formula  space group  system  method  remark  result  experimental value
LaMnMg2 intermetallic  P4/mmm  -  GGA-PBEsol  -  net magnetization 0.90 μB per atom  -
LaSO  Cmce  -2.25% biaxial strain in the (001) plane, other dimensions held  vdW-DF2  -  calculated VBM–CBM gap 1.76 eV  unstrained LaSO (Cmce): band gap = 2.56 eV (powder, diffuse reflectance)
C1 Mo1 N1 Nb1  R3m  -  LDA (VWN)  -  DOS within ~0.2 eV of E_F 0.395 states/eV per atom  -
MoB2 (molybdenum boride)  P63/mmc  -  GGA-PBEsol  -  volume per atom 9.0 Å³/atom  MoB2 (P6/mmm): volume = 8.14 Å³/atom (diffraction)
TaRhCo2 intermetallic  P4/mmm  ε_biax = +0.75% in the (100) plane  GGA-PBE  -  DOS within ~0.2 eV of E_F 0.815 states/eV per atom; avg. Fermi velocity v_F 3.097 10⁵ m/s; ΔE vs. the undeformed cell 1.776 meV per atom; mean biaxial stress (tension positive) 2.644 GPa  -
Mg3ZnSe4  Pm-3m  -  SevenNet-l3i5 (machine-learned potential)  without LO-TO splitting  ω_max(Γ) 202 cm⁻¹  -
MgZnTe2 (magnesium zinc telluride)  P3m1  -  GGA-PBE  -  volume per atom 31.9 Å³/atom  -
In3AlP4 (indium aluminum phosphide)  P-43m  ε_biax = -2.4% in the (001) plane  PBE0@PBE  -  calculated VBM–CBM gap 2.62 eV  In3AlP4 (alloy, P63mc): band gap = 2.05 eV (nanostructure, 300 K, cathodoluminescence)
Al1 C2 Cu1 O6  R-3  -  DFT-LDA  doubtful  harmonic mean of the directional hole effective masses 4.629 m0  -
Ge1 N2 O1 Si1  Cc  ε_biax = +0.5% in the (100) plane  GGA-PBE  doubtful  harmonic mean of the directional hole effective masses 5.715 m0  -
PbAl2TiO6  I-42m  -  GGA-PBEsol  -  electron band mass 1.42 m0  -
Al2Cu intermetallic  I4/mmm  at p = 3 GPa  SevenNet-l3i5 (machine-learned potential)  -  minimum optical phonon frequency ω_min at the Γ point (imaginary modes negative) 160.3 cm⁻¹  -